{"compound": "rhombohedral ordered OsGe₀.₂₅Si₀.₇₅", "space_group": "R3", "method": "GW (G₀W₀@PBE)", "calculated electronic band gap [eV]": 0.76}
{"compound": "rhombohedral ordered Ge₁.₅Sn₁.₅N₄", "space_group": "R3", "method": "DFT (PBE)", "volume per atom [A^3/atom]": 13.5}
{"compound": "WMoS₂Se₂", "system": "two-dimensional crystal, +0.8% uniaxial strain along a shortest lattice vector", "method": "DFT (r2SCAN)", "ionization potential (IP) [eV]": 5.73}
{"compound": "CuAu-ordered In₀.₅Ga₀.₅P", "system": "+3% biaxial strain in the (001) plane", "method": "DFT (PBE)", "a-axis lattice constant [Å]": 4.162, "unit-cell parameter c [Å]": 5.600, "crystallographic density D_x [g/cm3]": 4.220, "mean nearest-neighbour (NN) spacing [Å]": 2.478, "shortest bond length from Ga to its first coordination sphere [Å]": 2.446, "maximum distance from Ga to its first-shell neighbors [Å]": 2.446}
{"compound": "monoclinic V₂Se₂O₁₁", "space_group": "C2/c", "method": "DFT (r2SCAN)", "maximum atom-resolved spin moment [μB]": 0.000}
{"compound": "rhombohedral ordered Mg₀.₄Zn₀.₆O", "space_group": "R-3m", "system": "at 9 GPa", "method": "DFT (PBE)", "harmonic mean of the directional hole effective masses [m₀]": 1.196}
{"compound": "tetragonal LiBeP", "space_group": "P4/nmm", "method": "BLYP", "formation energy per atom [eV atom⁻¹]": -0.64}
{"compound": "ZrSiO4", "space_group": "I41/a", "system": "on the lattice of ZrGeO4", "method": "hybrid DFT (HSE06)", "calculated minimum direct band gap [eV]": 5.847}
{"compound": "rock-salt LiH", "method": "GW (G₀W₀@LDA)", "calculated electronic band gap [eV]": 4.64}
{"compound": "trigonal ordered InAs₀.₅P₀.₅", "space_group": "P3m1", "system": "-1% biaxial strain in the (0001) plane", "method": "DFT (r2SCAN)", "ΔE vs. the undeformed cell [meV per atom]": 2.362, "direction-averaged in-plane stress σ_ip (positive for tension) [GPa]": -1.416}
{"compound": "orthorhombic ScB₂N₃", "space_group": "Fmm2", "method": "rVV10", "effective mass of electrons [m₀]": 0.56}
{"compound": "rhombohedral ordered Mg₀.₅Zn₀.₅O", "space_group": "R-3m", "method": "DFT (LDA)", "calculated minimum direct band gap [eV]": 2.848, "experiment": "Mg0.5Zn0.5O (alloy, P63mc): band gap = 4.5 eV (film)"}
{"compound": "orthorhombic Co₃Cu₃Sn₂", "space_group": "Pmm2", "system": "-2.25% uniaxial strain along [010]", "method": "DFT (PBEsol)", "net magnetization [Bohr magnetons per atom]": 0.26}
{"compound": "RbC8", "space_group": "P6/mmm", "system": "+2% biaxial strain in the (0001) plane, other dimensions held", "method": "DFT (PBEsol)", "calculated electronic band gap [eV]": 0.00, "experiment": "unstrained RbC8 (phase not stated): band gap = 0 eV (a metal, no gap)"}
{"compound": "cubic Na₃PBr₆", "space_group": "Fm-3m", "system": "at 1 GPa", "method": "DFT (PBE)", "volume per atom [A^3/atom]": 30.2}
{"compound": "Zr6Fe16GeSi6", "space_group": "Fm-3m", "method": "DFT (PBE)", "a-axis lattice constant [Å]": 11.48}
{"compound": "Nb2Ti3N5", "space_group": "I4/mmm", "system": "+3% uniaxial strain along [100], other dimensions held", "method": "DFT (PBEsol)", "density of states N(E) averaged over approximately E_F ± 0.2 eV [states/eV per atom]": 0.460, "ΔE vs. the undeformed cell [meV per atom]": 14.09, "uniaxial stress (+ tensile, − compressive) [GPa]": 14.83}
{"compound": "W6Ag", "space_group": "Fmmm", "method": "r2SCAN+rVV10", "density of states N(E) averaged over approximately E_F ± 0.2 eV [states/eV per atom]": 0.476}
{"compound": "monoclinic SrMgTe₄", "space_group": "P2₁/c", "method": "DFT (PBE)", "polycrystalline shear modulus in the Voigt-Reuss-Hill approximation [GPa]": 11.64, "E_Hill [GPa]": 31.00}
{"compound": "La4Ni3O10", "space_group": "I4/mmm", "method": "DFT (PBEsol)", "net magnetization [Bohr magnetons per atom]": 0.02}
{"compound": "hexagonal CoAg", "space_group": "P-6m2", "method": "revTPSS", "remark": "doubtful: it includes the strain energy of another functional's geometry", "formation energy per atom [eV atom⁻¹]": 0.43}
{"compound": "orthorhombic TiVO₄", "space_group": "Cmmm", "system": "-2.4% biaxial strain in the (100) plane", "method": "MACE-MPA-0 (machine-learned potential)", "ΔE vs. the undeformed cell [meV per atom]": 19.84, "direction-averaged in-plane stress σ_ip (positive for tension) [GPa]": -13.16}
{"compound": "4H-SiC", "space_group": "P6₃mc", "system": "+1.5% biaxial strain in the (0001) plane", "method": "Tersoff (force field)", "remark": "without LO-TO splitting", "top zone-centre optical mode [1/cm]": 976, "experiment": "unstrained SiC (3C (zinc blende), F-43m): highest zone-centre phonon = 797.5 cm⁻¹ (292 K, FTIR reflectance)"}
{"compound": "monoclinic Y₂ScGaAlN₅", "space_group": "Cm", "system": "+1.5% uniaxial strain along [100], other dimensions held", "method": "DFT (PBEsol)", "calculated electronic band gap [eV]": 0.88}
{"compound": "trigonal Pb₃C₂Ge", "space_group": "P3m1", "method": "SCAN", "remark": "doubtful: it includes the strain energy of another functional's geometry", "formation energy per atom [eV atom⁻¹]": 1.22}
{"compound": "rhombohedral Li₂BiSbO₆", "space_group": "R3", "system": "+1.6% biaxial strain in the (0001) plane, other dimensions held", "method": "DFT (PBEsol)", "remark": "doubtful", "harmonic mean of the directional hole effective masses [m₀]": 3.697}
{"compound": "Ti3PtSi4", "space_group": "Pm", "system": "-4.5% uniaxial strain along [001]", "method": "DFT (PBEsol)", "volume per atom [A^3/atom]": 14.3}
{"compound": "rhombohedral CuBiSe₂", "space_group": "R3m", "method": "DFT (PBEsol)", "formation energy per atom [eV atom⁻¹]": -0.07, "experiment": "CuBiSe2 (phase not stated): formation enthalpy = -105.9 kJ/mol (298 K, EMF)"}
{"compound": "HfO2", "space_group": "P42/nmc", "system": "at 9 GPa", "method": "HSE06@PBE", "calculated electronic band gap [eV]": 6.38, "experiment": "HfO2 (phase not stated) at ambient pressure: band gap = 5.5 eV (approximate)"}
{"compound": "orthorhombic Mg₆SiSnGe", "space_group": "Imm2", "system": "+1.6% biaxial strain in the (010) plane", "method": "PET-OMat-S (machine-learned potential)", "ΔE vs. the undeformed cell [meV per atom]": 3.362, "direction-averaged in-plane stress σ_ip (positive for tension) [GPa]": 1.442}
{"compound": "tetragonal ordered Al₀.₇₅In₀.₂₅N", "space_group": "I4/mmm", "system": "-1.2% uniaxial strain along [001]", "method": "DFT (r2SCAN)", "ΔE vs. the undeformed cell [meV per atom]": 1.523, "uniaxial stress (+ tensile, − compressive) [GPa]": -4.226}
{"compound": "Ti2AlGaO6", "space_group": "R3", "system": "-1.5% biaxial strain in the (0001) plane", "method": "PET-OMat-S (machine-learned potential)", "ΔE vs. the undeformed cell [meV per atom]": 5.652, "direction-averaged in-plane stress σ_ip (positive for tension) [GPa]": -5.873}